* ScN (No. 187): DFT (r2SCAN) (remark: doubtful) lowest optical phonon at the zone centre (negative if imaginary) -133.9 cm⁻¹
* BiSb3STe5 (No. 6), +1.2% uniaxial deformation along [001]: HSE06+D3(BJ) computed smallest direct gap 0.592 eV
* CaNiPdSi2 (I-4m2): PET-OMat-S (machine-learned potential) formation energy -0.69 eV/atom
* AuCuInGaTe2Se2 (P1): DFT (PBEsol) bulk modulus 58 GPa
* SrSbO3 (No. 148): DFT (PBEsol) hole mass (harmonic mean over directions) 0.921 m_e, highest zone-centre vibration of the computed cell 591.0 cm⁻¹
* Ag2AuPt (No. 160): DFT (PBEsol) (remark: without LO-TO splitting) highest zone-center phonon 181 cm-1
* Ti2HfGeC4 (No. 156): SevenNet-0 (machine-learned potential) (remark: doubtful: it relaxed to a cell whose proportions differ from the given one's by over 8%; without LO-TO splitting) highest zone-center phonon 636 cm-1
* Al3CoTa2 (No. 166): DFT (PBEsol) density of states within about 0.2 eV of the Fermi level 0.784 states/eV per atom, shear modulus (Hill average) 118.7 GPa, Young's modulus (Hill average) 293.3 GPa, elastic constant C11 331.9 GPa, elastic constant C12 94.99 GPa, elastic constant C13 114.4 GPa
* Al2GaN3 (No. 139): DFT (PBEsol) lowest optical phonon at the zone centre (negative if imaginary) 202.0 cm⁻¹, mean lattice thermal conductivity at 300 K 26.66 W/(m K), lattice thermal conductivity across the c axis at 300 K 29.95 W/(m K), mean lattice thermal conductivity at 300 K with a single isotope of each element 26.83 W/(m K)
* Mg2K3F7 (No. 139): MS0 electron effective mass 0.61 m_e
* Pt3SrP (No. 107), at the lattice parameters of CaPt3P: WC density of states within about 0.2 eV of the Fermi level 0.609 states/eV per atom
* V2MgS5O (No. 8): DFT (PBEsol) bulk modulus 33 GPa
* Cu5Au (No. 189): DFT (r2SCAN) (remark: without LO-TO splitting) highest zone-center phonon 228 cm-1
* PbCdCu2S2Se2 (No. 5): PET-OMAD-S (machine-learned potential) bulk modulus 60 GPa
* rhombohedral BiAlO3 (R3c): DFT (r2SCAN) elastic constant C44 61.63 GPa, Poisson's ratio (Hill average) 0.266, longitudinal speed of sound in a polycrystal 5.344 km/s, transverse speed of sound in a polycrystal 3.019 km/s, elastic Debye temperature 448.2 K
* Hg3ZnSe2Te2 (No. 35): hybrid DFT (HSE06) formation energy -0.39 eV/atom
* AgKC2N2 (No. 12): GAM static dielectric constant 3.4
* Sr2TlKBr6 (No. 146): PET-MAD-S 1.6 (machine-learned potential) elastic constant C44 8.67 GPa, Poisson's ratio (Hill average) 0.357, longitudinal speed of sound in a polycrystal 2.657 km/s, transverse speed of sound in a polycrystal 1.254 km/s, elastic Debye temperature 123.7 K
* ZnHg2CdS4 (No. 8): hybrid DFT (HSE06) computed smallest direct gap 1.328 eV
* WMgO4 (No. 63): DFT (r2SCAN) lowest optical phonon at the zone centre (negative if imaginary) 91.91 cm⁻¹, mean lattice thermal conductivity at 300 K 7.037 W/(m K), mean lattice thermal conductivity at 300 K with a single isotope of each element 7.104 W/(m K)
* GaTiB (No. 187), biaxial ε_∥ = +1%, (0001) plane: hybrid DFT (HSE06) computed band gap 0.00 eV
* B5N4P (No. 82), +2.4% axial strain along [001] at fixed cross-section: DFT (PBEsol) energy relative to the unstrained cell 7.408 meV/atom, uniaxial stress, positive in tension 14.54 GPa
* Al3As2Sb (No. 44), biaxial ε_∥ = +3%, (010) plane: DFT (r2SCAN) (remark: without LO-TO splitting) highest zone-center phonon 340 cm-1
* TiB2 (No. 141): LAK volume 8.6 Å³/atom [experimental value: TiB2 (P6/mmm): volume = 8.55 Å³/atom (diffraction)]
* Be3CdS3Se (No. 25), +1.5% uniaxial deformation along [100]: DFT (r2SCAN) (remark: without LO-TO splitting) highest zone-center phonon 606 cm-1
* Nb (No. 70), at 9 GPa: DFT (PBEsol) lattice constant a 2.693 Å, lattice constant b 5.264 Å, lattice constant c 9.610 Å, density 9.059 g/cm³, mean distance to the nearest neighbour 2.693 Å, shortest distance from Nb to its first shell of neighbours 2.693 Å [experimental value: Nb (phase not stated) at ambient pressure: density = 8600 kg/m³ (100 K)]
* AlGeP (No. 156): WC computed smallest direct gap 0.976 eV
* Hg6CdSe7 (No. 160): PBEsol0 computed band gap 0.34 eV
* Cd3Mg2S4Se (No. 44), biaxial ε_∥ = -0.75%, (001) plane: DFT (PBEsol) static dielectric constant 8.5
* CsPbIrH6 (P3m1): WC computed band gap 1.98 eV
* Zn2MgS2Te (No. 156): DFT (PBEsol) computed smallest direct gap 0.440 eV
* AlYMgGe2 (No. 156): DFT (PBEsol) density of states within about 0.2 eV of the Fermi level 0.175 states/eV per atom